Computed values

Experiment gives TaB2 (P6/mmm) a volume of 8.93 Å³/atom (diffraction). Within vdW-DF-cx, AlB2-type TaB$_{2}$ is found to have a volume of 9 Å³/atom.

Within PBEsol, tetragonal Ti$_{4}$ZrN$_{4}$ (I4/m, no. 87) is found to have a lowest optical phonon at the zone centre (negative if imaginary) of 189.7 cm⁻¹.